Simulation summary

compound & symmetry & system & measured & theory & remark & result \\
\hline
CGeSnTa & No. 25 & - & - & r²SCAN & - & calculated density 8.163 g/cm³; mean nearest-neighbour (NN) spacing 2.249 Å; lattice parameter along the a axis 3.283 Å; b lattice parameter 3.776 Å; cell parameter along the c axis 6.306 Å; mean distance between the tantalum site and the 2 closest atoms 2.080 Å \\
CuNi$_2$Ru & No. 65 & - & - & LDA & - & calculated density 10.50 g/cm³; mean nearest-neighbour (NN) spacing 2.487 Å; lattice parameter along the a axis 5.019 Å; b lattice parameter 7.144 Å; cell parameter along the c axis 2.487 Å; mean distance between the ruthenium site and the 12 closest atoms 2.507 Å \\
FeTe$_4$Ti & No. 10 & - & - & GGA-PBEsol & not the ground state & calculated density 7.129 g/cm³; mean nearest-neighbour (NN) spacing 2.610 Å; lattice parameter along the a axis 6.174 Å; b lattice parameter 3.689 Å; cell parameter along the c axis 6.282 Å; conventional-cell β 91.23 deg \\
Fe$_3$O$_6$Te & No. 146 & - & - & GGA-PBEsol & - & calculated density 5.989 g/cm³; mean nearest-neighbour (NN) spacing 1.982 Å; lattice parameter along the a axis 5.220 Å; cell parameter along the c axis 13.79 Å; mean distance between the iron site and the 6 closest atoms 2.054 Å \\
ordered Si$_{0.5}$Sn$_{0.5}$ & No. 186 & - & - & GGA-PBE & - & calculated density 4.386 g/cm³; mean nearest-neighbour (NN) spacing 2.620 Å; lattice parameter along the a axis 4.272 Å; cell parameter along the c axis 7.032 Å; shortest Sn nearest-neighbor distance 2.620 Å \\
ordered PtGa$_{1.75}$Al$_{0.25}$ & No. 38 & - & - & GGA-PBEsol & - & calculated density 10.35 g/cm³; mean nearest-neighbour (NN) spacing 2.557 Å; lattice parameter along the a axis 4.219 Å; b lattice parameter 8.320 Å; cell parameter along the c axis 11.85 Å; mean distance between the platinum site and the 8 closest atoms 2.565 Å \\
B$_6$Mo$_2$Ti & No. 166 & - & - & GGA-PBE & - & calculated density 6.457 g/cm³; mean nearest-neighbour (NN) spacing 1.948 Å; lattice parameter along the a axis 5.268 Å; cell parameter along the c axis 9.778 Å; mean distance between the molybdenum site and the 12 closest atoms 2.395 Å \\
high quartz (silicon(IV) oxide) & - & - & density 2.533 g/cm³ (β-quartz), a = 5.01, c = 5.47 Å (high quartz (hexagonal), high-temperature form) & GGA-PBEsol & - & calculated density 2.400 g/cm³; mean nearest-neighbour (NN) spacing 1.617 Å; cell parameter along the c axis 5.567 Å; shortest Si nearest-neighbor distance 1.617 Å \\
Pt$_5$S$_4$ & No. 14 & - & - & r²SCAN & - & calculated density 12.06 g/cm³; mean nearest-neighbour (NN) spacing 2.357 Å; lattice parameter along the a axis 6.434 Å; b lattice parameter 4.488 Å; cell parameter along the c axis 10.74 Å; conventional-cell β 101.6 deg \\
BeTeO4 & I-4 & - & - & GGA-PBEsol & - & calculated density 3.715 g/cm³; mean nearest-neighbour (NN) spacing 1.661 Å; lattice parameter along the a axis 4.953 Å; cell parameter along the c axis 7.310 Å; mean distance between the tellurium site and the 4 closest atoms 1.835 Å \\
3C-gallium monophosphide & - & - & density 4.138 g/cm³ (zinc blende), a = 5.45 Å (300 K) & r²SCAN & - & calculated density 4.135 g/cm³; mean nearest-neighbour (NN) spacing 2.359 Å; lattice parameter along the a axis 5.448 Å; mean distance between the phosphorus site and the 4 closest atoms 2.359 Å \\
KSb$_2$ & No. 12 & - & a = 14.176, b = 4.242, c = 7.093 Å (295 K, Guinier powder X-ray diffraction, on the paper's own axes) & r²SCAN & - & calculated density 4.022 g/cm³; mean nearest-neighbour (NN) spacing 3.117 Å; lattice parameter along the a axis 13.46 Å; b lattice parameter 4.169 Å; cell parameter along the c axis 8.569 Å; conventional-cell β 104.0 deg \\
O$_{12}$Pb$_3$Sn$_3$W & No. 146 & - & - & GGA-PBEsol & - & calculated density 8.476 g/cm³; mean nearest-neighbour (NN) spacing 2.066 Å; lattice parameter along the a axis 9.877 Å; cell parameter along the c axis 9.416 Å; mean distance between the tin site and the 4 closest atoms 2.066 Å \\
GaIn$_2$ScTe$_6$ & No. 187 & - & - & GGA-PBEsol & - & calculated density 5.715 g/cm³; mean nearest-neighbour (NN) spacing 2.822 Å; lattice parameter along the a axis 4.612 Å; cell parameter along the c axis 17.50 Å; mean distance between the scandium site and the 5 closest atoms 2.752 Å \\
auricupride (AuCu$_3$) & - & +1% [001] uniaxial strain & - & GGA-PBEsol & - & calculated density 12.55 g/cm³; mean nearest-neighbour (NN) spacing 2.615 Å; min. Au–1NN distance 2.615 Å; longest Au bond length in the first coordination shell 2.634 Å; strain averaged over the two transverse directions -0.406 % \\
NaBa3N & P63/mmc & - & a = 8.441, c = 6.982 Å (hexagonal antiperovskite) & r²SCAN & - & calculated density 3.419 g/cm³; mean nearest-neighbour (NN) spacing 3.032 Å; lattice parameter along the a axis 8.514 Å; cell parameter along the c axis 6.946 Å; mean distance between the sodium site and the 12 closest atoms 4.373 Å \\